Calculated properties

We ran WC on ordered In0.4Ga0.6P (No. 44) and found that its hole conductivity effective mass (directional harmonic mean) is 0.162 m₀.
When CdGeI4 (No. 6) is calculated with PBE+D3(BJ), the length of lattice vector a is 7.293 Å, the length of lattice vector b is 4.233 Å, the lattice constant c is 20.59 Å, the D_calc is 5.430 g/cm^3, the mean nearest-neighbor separation is 2.999 Å and the β angle of the conventional unit cell is 90.08 degrees.
When an arsenic atom occupying a selenium lattice site in antifluorite Li2Se (1 out of 16) is calculated with DFT (PBE), the substitution energy is 3.05 eV.
We ran WC+SOC on the (001) facet of rock-salt HfC (No. 225) (film 9.3 angstroms in thickness) and found that its DOS near E_F (about ±0.2 eV) is 0.179 states/eV per atom.
When α-TiCl3 is calculated with r2SCAN+D3(BJ), the magnetic moment is 0.25 μB/atom.
When a (11-20) film of CaSi2 (about 8 Å thick, with Cd for the outermost Ca) is calculated with r2SCAN meta-GGA, the workfunction is 4.84 eV.
We ran r2SCAN meta-GGA on Na3OBr (No. 221) and found that its hole conductivity effective mass (directional harmonic mean) is 1.632 m₀.
When a two-dimensional structure of YBiSSe2 (No. 160) (2-layer) is calculated with DFT-LDA, the energy of cleavage is 0.35 J/m².
When the (100) facet of FeTeSe (No. 31) (film 3.7 angstroms in thickness) is calculated with DFT (PBEsol) (remark: doubtful), the surface energy per unit area is 0.95 J/m².
When AlIn2GaO6 (R3) is calculated with LAK (remark: doubtful: it includes the strain energy of another functional's geometry), the energy of mixing ΔE_mix (reference states: In3GaO6 and Al3GaO6, both in space group R3) is 32.31 meV atom⁻¹.
When hexagonal InN is calculated with HSE06 hybrid DFT, the theoretical max. energy gap near E_F is 0.564 eV and the theoretical electronic gap between occupied and empty levels is 0.564 eV. As measured, it has a band gap of 0.7 eV (photoluminescence).
When GeSi2C2Sn (No. 156) is calculated with MACE-MPA-0 (machine-learned potential) (remark: without LO-TO splitting), the ω_max(Γ) is 726 cm-1.
When an oxygen atom occupying a nitrogen lattice site (next to 6 W) in Ta2W2CN3 (No. 156) (1 out of 12) is calculated with r2SCAN meta-GGA, the substitution energy is 0.32 eV.
We ran DFT (PBEsol) on the (11-20) facet of ordered Mg0.25Zn0.75O (No. 160) (film 8.1 angstroms in thickness) and found that its IP is 5.75 eV.
We ran DFT (PBEsol) on Pb2TeS (R-3m) and found that its length of lattice vector a is 4.363 Å and its lattice constant c is 21.32 Å.
When the (010) facet of Mg3Cu5 (No. 38) (film 17.9 angstroms in thickness) is calculated with PET-MAD-S 1.6 (machine-learned potential), the surface energy per unit area is 1.46 J/m².
When Mg2CdSnZn4O8 (No. 1) is calculated with DFT (PBE), the hole conductivity effective mass (directional harmonic mean) is 1.762 m₀.
When ordered Ta0.75Nb0.25Cr2 (No. 156) is calculated with optB88-vdW (remark: doubtful: it includes the strain energy of another functional's geometry), the energy of mixing ΔE_mix (reference states: TaCr2 and NbCr2, both in space group P63/mmc) is -0.136 meV atom⁻¹.
We ran rev-vdW-DF2 on a sheet of BN (P-6m2) (4 layers) (remark: doubtful) and found that its IP is 6.05 eV.
When a two-dimensional structure of 1T-HfSe2 (3-layer) is calculated with DFT-LDA, the energy of cleavage is 0.25 J/m².
When a neutral indium vacancy defect in Mg2In3AlO8 (No. 166) (periodic cell with 28 atoms) is calculated with WC, the total magnetization of the cell is 3 μB and the maximum atom-resolved spin moment is 0.432 μB.
We ran DFT (PBE) on a neutral nitrogen vacancy defect (site 3 of 8) in GeSi2N4 (No. 6) (28-atom cell, μ_i = μ_i(pure element)) and found that its formation enthalpy is 5.27 eV.
When a sheet of CdNiTiTe4 is calculated with DFT (PBE), the DOS near E_F (about ±0.4 eV) is 0.830 states/eV per atom and the spin polarization ratio near the Fermi energy is -0.59 %.
We ran DFT-LDA on the (0001) facet of Au3Mg2 (No. 164) (film 5.6 angstroms in thickness) (remark: doubtful: it includes the strain energy of another functional's geometry) and found that its surface energy per unit area is 0.98 J/m².
When a neutral sulfur vacancy defect in ordered AlSe0.5S0.5 (No. 187) (periodic cell with 32 atoms) is calculated with HSE06 hybrid DFT, the theoretical max. energy gap near E_F is 1.237 eV and the theoretical electronic gap between occupied and empty levels is 1.237 eV.
When Si substituting for Ga in Zr2Ga (I4/mcm) (1 in 8) is calculated with DFT (PBEsol), the length of lattice vector a is 6.605 Å, the lattice constant c is 5.396 Å, the average distance from the dopant site to its 10 nearest neighbors is 2.789 Å and the per-atom volume change ΔV/V_0 is -0.579 %.
When Y2ScInAlN5 (No. 44) is calculated with r2SCAN meta-GGA, the ΔE_f is -1.37 eV atom⁻¹.
We ran r2SCAN meta-GGA on KAgSiO3 (No. 15) and found that its average volume per atom is 14.0 A^3/atom.
When AlIn3Sb2Bi2 (No. 42) is calculated with PBE+D3(BJ), the length of lattice vector a is 9.569 Å, the length of lattice vector b is 9.595 Å, the lattice constant c is 9.673 Å, the D_calc is 7.724 g/cm^3, the mean nearest-neighbor separation is 2.934 Å and the average layer spacing d_avg is 4.837 Å.
We ran PBE+D3(BJ) on the (100) facet of GeSiN2O (No. 4) (film 4.8 angstroms in thickness) and found that its IP is 6.89 eV.
We ran DFT (PBEsol) on Ni (No. 225) and found that its DOS near E_F (about ±0.4 eV) is 1.548 states/eV per atom, its spin polarization ratio near the Fermi energy is -68.91 % and its maximum atom-resolved spin moment is 0.698 μB. When it is measured, the ordered moment is 0.6 μB (for Ni, reduced to saturation at 0 K).
We ran DFT (PBEsol) on a (100) slab of MoSi2 (about 8 Å thick, with tungsten in place of the outermost molybdenum) and found that its workfunction is 5.04 eV.